- melilite-type Nd<sub>2</sub>Be<sub>2</sub>SiO<sub>7</sub>: DD-r²SCANH (remark: 4f levels left out) calculated electronic band gap 8.11 eV
- Bi<sub>2</sub>Sn<sub>2</sub>Te<sub>5</sub> (P-3m1, no. 164): HSE (remark: without spin-orbit coupling) calculated electronic band gap 0.70 eV
- orthorhombic lanthanum borate: G0W0 with spin-orbit coupling calculated electronic band gap 8.35 eV
- Ag<sub>2</sub>HgSnS<sub>4</sub> (I-42m, no. 121): HSE calculated electronic band gap 0.96 eV [experiment: Ag2HgSnS4 (orthorhombic): band gap 1.38 eV (298 K)]
- YPS (Pnma): r²SCAN+rVV10 calculated electronic band gap 0.47 eV
- TaAl<sub>5</sub> (P4/nmm, no. 129): vdW-DF-cx calculated electronic band gap 0.00 eV
- Be<sub>4</sub>Se<sub>3</sub>S (P-4m2, no. 115): DD-RSH-CAM with spin-orbit coupling calculated electronic band gap 3.77 eV
- Ge<sub>5</sub>As<sub>2</sub>Te<sub>8</sub> (P-3m1, no. 164): r²SCAN+rVV10 calculated electronic band gap 0.00 eV
- sulvanite-type copper vanadium selenide: TASK calculated electronic band gap 1.14 eV
- magnesium dititanate (C2/c, no. 15): HSE calculated electronic band gap 4.35 eV [experiment: MgTi2O5 (Cmcm): band gap 3.6 eV (298 K)]
- Bi12SbO20 (I23): r²SCAN calculated electronic band gap 0.00 eV
- AgMg2AlTe4 (I-42m): HSE calculated electronic band gap 2.68 eV
- SrCuScTe3 (Pnma): r²SCAN calculated electronic band gap 0.52 eV
- ZnInAlS<sub>4</sub> (I-4, no. 82): HSE calculated electronic band gap 3.33 eV
- GaAl<sub>2</sub>N<sub>3</sub> (Cm, no. 8): HSE calculated electronic band gap 4.71 eV [experiment: GaAl2N3 (alloy, P63mc): band gap 4.87 eV (film, optical transmittance and reflectance)]
- Cu<sub>3</sub>PSe<sub>2</sub>S<sub>2</sub> (Pmn2<sub>1</sub>, no. 31): HSE calculated electronic band gap 1.58 eV